First-principles data

trigonal Al2 B6 N5 P3 in P3m1 by M06 → theoretical minimum direct band gap 2.791 eV
monoclinic Al3 In4 P6 Sb1 in Cm, +1.5% shear strain between [001] and [010] by DFT-HSE06 → theoretical minimum direct band gap 1.792 eV, E$_{strained}$ − E$_{unstrained}$ 0.808 meV per atom, shear stress τ 0.707 GPa
tetragonal Ba4 O5 Sr1 in I4/m by DFT-r2SCAN → theoretical minimum direct band gap 2.531 eV
Ba2TaNO3 in Cmcm by WC → theoretical minimum direct band gap 0.955 eV
hexagonal sodium yttrium oxide in P6$_3$/mmc by BLYP → theoretical minimum direct band gap 3.995 eV
tetragonal Al2 Ga1 In2 P5 in I-4m2, +1.5% shear strain between [110] and [001] by RS-DDH → theoretical minimum direct band gap 2.183 eV
trigonal Al1 O3 Pb1 in P-31m by HSE12 → theoretical minimum direct band gap 1.817 eV
cubic I2 K6 O1 S1 in Fm-3m by WC → theoretical minimum direct band gap 1.375 eV
trigonal Cd1 Li1 Na1 O2 in P3m1, -1.5% biaxial strain in the (11-20) plane by DFT-HSE06 → theoretical minimum direct band gap 2.495 eV
monoclinic At3 Ca5 P3 Sr1 in Cm, at 1.5 GPa by DD-r²SCANH → theoretical minimum direct band gap 3.163 eV
tetragonal Mg1 O2 Zn1 in P-4m2, at 4.5 GPa by DSH → theoretical minimum direct band gap 5.241 eV; vs experiment: Mg1 O2 Zn1 (alloy, P63mc): band gap 4.5 eV (film)
cinnabar (mercuric sulfide), +0.75% shear strain between [0001] and [1-100] by HSE06+D3 → theoretical minimum direct band gap 2.612 eV, E$_{strained}$ − E$_{unstrained}$ 0.073 meV per atom, shear stress τ 0.061 GPa; vs experiment: unstrained HgS (hexagonal, P3121): band gap 2.0 eV (300 K)
hexagonal Au1 Cu1 Ga2 O4 in P-6m2, on the lattice of AgCuGa2O4 by DFT-HSE06 → theoretical minimum direct band gap 2.952 eV
K3AuSeS in R3c by TPSSh → theoretical minimum direct band gap 3.324 eV
hexagonal barium sulphide in P6$_3$/mmc by DFT-r2SCAN → theoretical minimum direct band gap 2.575 eV; vs experiment: BaS (NaCl type, Fm-3m): smallest direct gap 3.94 eV (single crystal, 2 K, direct gap at X point)
monoclinic hafnium triselenide in P2$_1$/m, -0.75% uniaxial strain along [010] by HISS → theoretical minimum direct band gap 1.561 eV